Calculated properties

AlV4Mo5 (space group P4/mmm); GGA-PBEsol; volume 14.2 Å³ per atom
monoclinic C10H4Cl2N4Se4 (space group P2_1/c, monoclinic); r2SCAN+D3(BJ); formation energy 0.12 eV per atom
trigonal Ca2AlGaSn2H2 (space group P3m1, trigonal); MACE-MPA-0 (machine-learned potential); bulk modulus 43 GPa
tetragonal TiPt7 (space group I4/mmm, tetragonal), -0.5% biaxial strain in the (001) plane; BEEF-vdW; volume 15.7 Å³ per atom
Zr3N4 (space group Fd-3m); GGA-PBEsol; volume 13.4 Å³ per atom [measured: Zr3N4 (I-43d): volume 10.94 Å³/atom (diffraction)]
trigonal Ti3Ta2AlC2 (space group P3m1, trigonal), on the lattice of Zr3Ta2AlC2; r2SCAN meta-GGA; mean distance to the nearest neighbour 2.402 Å; mean distance from the Ti site to its first shell of neighbours 2.894 Å
tetragonal SrCuSb (space group P4/nmm, tetragonal); r2SCAN meta-GGA; density of states within about 0.2 eV of the Fermi level 0.101 states/eV per atom
BiTeF (space group P3m1); TASK; mean electron effective mass 0.18 electron masses
orthorhombic Na2Rb2TeSe (space group Imma, orthorhombic); r2SCAN meta-GGA; mean electron effective mass 0.29 electron masses
CaAgTeI (space group R-3m); rev-vdW-DF2; volume 32.2 Å³ per atom
Co3AuNi4 (space group Cm); GGA-PBEsol; density 11.12 g/cm³; mean distance to the nearest neighbour 2.442 Å; lattice constant a 16.38 Å; lattice constant b 2.542 Å; lattice constant c 4.381 Å; β of the conventional cell 95.08 °
tetragonal In2GaBSb4 (space group I-42m, tetragonal); PET-OMAD-S (machine-learned potential); shear modulus (Hill average) 25.52 GPa; Young's modulus (Hill average) 66.08 GPa; elastic constant C11 73.62 GPa; elastic constant C12 41.48 GPa; elastic constant C13 42.80 GPa; elastic constant C33 82.49 GPa
monoclinic Cs2Hg2Br2I3Cl (space group Pm, monoclinic), +1.6% uniaxial strain along [001]; SevenNet-0 (machine-learned potential); volume 51.6 Å³ per atom
SrPd2GeP (space group I4mm); PBEsol+DMFT; calculated band gap 0.00 eV
monoclinic CaSrO4 (space group C2/m, monoclinic), at 12 GPa; rSCAN; hole mass (harmonic mean over directions) 2.041 m_e
Tl2AgSb (space group Amm2), at 1 GPa; r2SCAN meta-GGA; calculated band gap 0.00 eV